Simulation summary

Within hybrid DFT (HSE06), Cd3Zn2STe4 in Cm (-2.4% biaxial strain in the (010) plane) is found to have a unit-cell edge length a of 14.30 Å, a unit cell dimension b of 4.513 Å, a cell length c of 10.56 Å, a ρ of 5.649 g/cm³, an average nearest-neighbor distance of 2.592 Å and a min. Te–1NN distance of 2.629 Å.

Within HSE06+D3, rhombohedral indium zinc sulfide in R3m (+1.5% isotropic strain within the (0001) plane) is found to have a unit-cell edge length a of 3.936 Å, a cell length c of 36.31 Å, a ρ of 4.328 g/cm³, an average nearest-neighbor distance of 2.446 Å, a min. Zn–1NN distance of 2.321 Å and a first-shell Zn bond distance (max.) of 2.611 Å. Measurements on unstrained ZnIn2S4 ((III)a layered polytype, R3m) find a density of 4.42 g/cm³. Measurements on unstrained ZnIn2S4 (α, R3m) find a = 3.85, c = 37.06 Å.

Within DFT-PBEsol, ScAgSe2 in P-3m1 (at 1 GPa) is found to have a unit-cell edge length a of 3.839 Å, a cell length c of 6.438 Å, a ρ of 6.280 g/cm³, an average nearest-neighbor distance of 2.718 Å, a min. Ag–1NN distance of 2.783 Å and a first-shell Ag bond distance (max.) of 2.783 Å. When ScAgSe2 (orthorhombic, AgErSe2 type, P212121) at ambient pressure is measured, the density is 5.33 g/cm³ (X-ray density).

Within DFT (r2SCAN), NaAlSnTeSe3 in P1 (at 2 GPa) is found to have a unit-cell edge length a of 6.435 Å, a unit cell dimension b of 6.476 Å, a cell length c of 6.715 Å, a ρ of 4.372 g/cm³, an average nearest-neighbor distance of 2.499 Å and a min. Sn–1NN distance of 2.529 Å.

Within DFT (r2SCAN), calcia in F4̄3m is found to have a unit-cell edge length a of 5.213 Å, a ρ of 2.629 g/cm³, an average nearest-neighbor distance of 2.257 Å and an average distance between Ca and its 4 nearest neighbours of 2.257 Å. In the lab, CaO (lime, cubic, Fm-3m) shows a density of 3.32 g/cm³.

Within DFT (r2SCAN), Ru₃Zr₅ in P4/mmm (-1.5% [110] uniaxial strain) is found to have a unit-cell edge length a of 3.267 Å, a cell length c of 13.88 Å, a ρ of 8.512 g/cm³, an average nearest-neighbor distance of 2.801 Å, a min. Zr–1NN distance of 2.799 Å and a first-shell Zr bond distance (max.) of 3.702 Å.

Within DFT (r2SCAN), VNbCSn in P6̄m2 is found to have a unit-cell edge length a of 3.173 Å, a cell length c of 13.43 Å, a ρ of 7.788 g/cm³ and an average nearest-neighbor distance of 2.310 Å.

BaCaZnBi2 in Cmc21 (+0.5% biaxial strain in the (001) plane) was studied in DFT (r2SCAN), where its unit-cell edge length a equals 4.794 Å, its unit cell dimension b equals 18.69 Å, its cell length c equals 7.497 Å, its ρ equals 6.532 g/cm³, its average nearest-neighbor distance equals 3.073 Å and its min. Ca–1NN distance equals 3.232 Å.

Ni₄PdCo in P3m1 (-1.2% [112̄0] uniaxial strain) was studied in DFT (r2SCAN), where its unit-cell edge length a equals 2.542 Å, its cell length c equals 12.32 Å, its ρ equals 9.723 g/cm³, its average nearest-neighbor distance equals 2.455 Å, its min. Pd–1NN distance equals 2.510 Å and its first-shell Pd bond distance (max.) equals 2.657 Å.

Ga₂InBAs₄ in R3m (-0.8% isotropic strain within the (0001) plane) was studied in DFT (r2SCAN), where its unit-cell edge length a equals 3.908 Å, its cell length c equals 39.22 Å, its ρ equals 5.423 g/cm³, its average nearest-neighbor distance equals 2.332 Å, its min. In–1NN distance equals 2.532 Å and its first-shell In bond distance (max.) equals 2.609 Å.

Al₃P₂As in C222 was studied in DFT (r2SCAN), where its unit-cell edge length a equals 5.539 Å, its unit cell dimension b equals 16.61 Å, its cell length c equals 5.539 Å, its ρ equals 2.838 g/cm³, its average nearest-neighbor distance equals 2.387 Å and its min. P–1NN distance equals 2.375 Å.

Within rVV10, PbIn₂GeTe₂ in Cm (+3% isotropic strain within the (001) plane) is found to have a unit-cell edge length a of 8.026 Å, a unit cell dimension b of 4.632 Å, a cell length c of 12.46 Å, a ρ of 5.613 g/cm³, an average nearest-neighbor distance of 2.842 Å and a min. Ge–1NN distance of 2.689 Å.

ZnAs in Pbca (-0.8% uniaxial strain along [010]) was studied in DFT (r2SCAN), where its unit-cell edge length a equals 5.692 Å, its unit cell dimension b equals 7.183 Å, its cell length c equals 7.571 Å, its ρ equals 6.021 g/cm³, its average nearest-neighbor distance equals 2.442 Å and its min. As–1NN distance equals 2.425 Å. In experiments on ZnAs (Pbca), a = 5.679, b = 7.277, c = 7.559 Å (powder, X-ray diffraction, on the paper's own axes).

Within hybrid DFT (HSE06), ordered Ba₀.₇₅Ca₀.₂₅Te in Cmmm is found to have a unit-cell edge length a of 9.744 Å, a unit cell dimension b of 13.78 Å, a cell length c of 4.873 Å, a ρ of 4.887 g/cm³, an average nearest-neighbor distance of 3.389 Å and an average distance between Ba and its 6 nearest neighbours of 3.484 Å.

Within DFT (r2SCAN), PdV₂ in P4/nmm (under 2 GPa pressure) is found to have a unit-cell edge length a of 2.961 Å, a cell length c of 9.349 Å, a ρ of 8.439 g/cm³, an average nearest-neighbor distance of 2.561 Å, a min. Pd–1NN distance of 2.575 Å and a first-shell Pd bond distance (max.) of 2.978 Å.

Ca2SnSe3 in Immm was studied in DFT (r2SCAN), where its unit-cell edge length a equals 4.222 Å, its unit cell dimension b equals 5.972 Å, its cell length c equals 12.75 Å, its ρ equals 4.502 g/cm³, its average nearest-neighbor distance equals 2.975 Å and its average distance between Se and its 6 nearest neighbours equals 2.992 Å.

Hf2Ti2O in P4/mmm was studied in DFT (r2SCAN), where its unit-cell edge length a equals 4.257 Å, its cell length c equals 4.440 Å, its ρ equals 9.675 g/cm³, its average nearest-neighbor distance equals 2.323 Å, its min. Ti–1NN distance equals 2.128 Å and its first-shell Ti bond distance (max.) equals 2.128 Å.

AcHgO6I in P312 was studied in DFT (r2SCAN), where its unit-cell edge length a equals 5.644 Å, its cell length c equals 5.122 Å, its ρ equals 7.644 g/cm³ and its average nearest-neighbor distance equals 2.011 Å.

In₂Te in C2/m (-1.5% isotropic strain within the (001) plane) was studied in DFT-PBEsol, where its unit-cell edge length a equals 12.76 Å, its unit cell dimension b equals 4.282 Å, its cell length c equals 6.357 Å, its ρ equals 6.854 g/cm³, its average nearest-neighbor distance equals 3.030 Å and its min. In–1NN distance equals 3.025 Å. When unstrained In2Te (phase not stated) is measured, the density is 6.47 g/cm³.

Within DFT (r2SCAN), δ′-NbN in P63/mmc (at 10 GPa) is found to have a unit-cell edge length a of 2.942 Å, a cell length c of 5.527 Å, a ρ of 8.570 g/cm³, an average nearest-neighbor distance of 2.190 Å, a min. N–1NN distance of 2.190 Å and a first-shell N bond distance (max.) of 2.190 Å. Experimentally, NbN (δ', hexagonal, P63/mmc) at ambient pressure has a = 2.965, c = 5.535 Å. Experimentally, NbN (δ, cubic, B1 (rock-salt), Fm-3m) at ambient pressure has a density of 8.47 g/cm³ (calculated from X-ray lattice constants).

Within DFT (r2SCAN), NiAs-type BaO in P63/mmc (-1.2% uniaxial strain along [1-100]) is found to have a unit-cell edge length a of 3.759 Å, a cell length c of 6.624 Å, a ρ of 6.223 g/cm³, an average nearest-neighbor distance of 2.722 Å, a min. Ba–1NN distance of 2.722 Å and a first-shell Ba bond distance (max.) of 2.746 Å. As measured, unstrained BaO (halite, Fm-3m) has a density of 6.09 g/cm³ (calculated from molar volume).

Within DFT (r2SCAN), ordered In₀.₅Ga₀.₅As₀.₂₅Sb₀.₇₅ in Pmm2 is found to have a unit-cell edge length a of 4.392 Å, a unit cell dimension b of 4.408 Å, a cell length c of 12.52 Å, a ρ of 5.544 g/cm³ and an average nearest-neighbor distance of 2.655 Å.

Within hybrid DFT (HSE06), BiAcRb₂S₄ in P2/m (under 4 GPa pressure) is found to have a unit-cell edge length a of 7.258 Å, a unit cell dimension b of 4.199 Å, a cell length c of 7.820 Å, a ρ of 5.386 g/cm³ and an average nearest-neighbor distance of 2.943 Å.

HgMgSe2 in Pmc21 (+1.2% biaxial strain in the (001) plane) was studied in hybrid DFT (HSE06), where its unit-cell edge length a equals 4.360 Å, its unit cell dimension b equals 7.478 Å, its cell length c equals 6.935 Å, its ρ equals 5.622 g/cm³, its average nearest-neighbor distance equals 2.613 Å and its min. Hg–1NN distance equals 2.682 Å.